{"formula": "Bi1 Cu1 K2", "sg": "Cmcm", "xc": "DFT-HSE06", "theoretical minimum direct energy gap [eV]": 1.52}
{"formula": "Lu1 O2 Tl1", "sg": "P-3m1", "xc": "HSE06+D3", "theoretical minimum direct energy gap [eV]": 2.70, "calculated density [g/cc]": 10.64}
{"formula": "Ag1 Cs2 F6 Tl1", "sg": "Fm-3m", "xc": "DFT-HSE06", "theoretical minimum direct energy gap [eV]": 2.39}
{"formula": "B2 F2 O3 Pb1", "sg": "P31m", "xc": "DFT-HSE06", "theoretical minimum direct energy gap [eV]": 6.83, "calculated density [g/cc]": 6.05, "energy above the lowest-energy combination of other phases [meV atom⁻¹]": -12}
{"formula": "Ca3 O8 V2", "sg": "C2/m", "xc": "DFT-r2SCAN", "theoretical minimum direct energy gap [eV]": 4.04, "experiment": "Ca3 O8 V2 (R3c): band gap 3.55 eV (powder, UV-vis diffuse reflectance)"}
{"formula": "BaHg2F6", "sg": "I4/mmm", "xc": "DFT-HSE06", "theoretical minimum direct energy gap [eV]": 3.77}
{"formula": "Fe4 Na1 S4", "sg": "Cmmm", "xc": "DFT-HSE06", "theoretical minimum direct energy gap [eV]": 0.79}
{"formula": "H1 Na1 S1", "sg": "P21/m", "xc": "DFT-HSE06", "theoretical minimum direct energy gap [eV]": 4.49}
{"formula": "As", "sg": "R-3m", "xc": "DFT-r2SCAN", "theoretical minimum direct energy gap [eV]": 1.29, "experiment": "As (orthorhombic, Cmce): band gap 0.3 eV (approximate, electrical gap, conductivity vs temperature)"}
{"formula": "Bi1 H1 Sr1 Zn1", "sg": "P63mc", "xc": "DFT-HSE06", "theoretical minimum direct energy gap [eV]": 1.02}
{"formula": "Cr1 F5 Sc1", "sg": "C2/c", "xc": "DFT-r2SCAN", "theoretical minimum direct energy gap [eV]": 2.42}
{"formula": "Ba2 Bi1 In1 O6", "sg": "Fm-3m", "xc": "DFT-HSE06", "theoretical minimum direct energy gap [eV]": 0.89}
{"formula": "H2 Mn1 Ni1 O4", "sg": "Pm", "xc": "r²SCAN+U+rVV10", "theoretical minimum direct energy gap [eV]": 1.36}
{"formula": "Ba1 O7 Ta2 Tl2", "sg": "I4/mmm", "xc": "r²SCAN+rVV10", "theoretical minimum direct energy gap [eV]": 2.62}
{"formula": "O6 Re1 Sr2 Tc1", "sg": "I4/m", "xc": "DFT-r2SCAN", "theoretical minimum direct energy gap [eV]": 0.93}
{"formula": "AgI", "sg": "Cm", "xc": "HSEsol", "theoretical minimum direct energy gap [eV]": 1.42, "calculated density [g/cc]": 5.83, "experiment": "AgI (P63mc): band gap 2.8 eV; AgI (cubic): density 5.67 g/cm³"}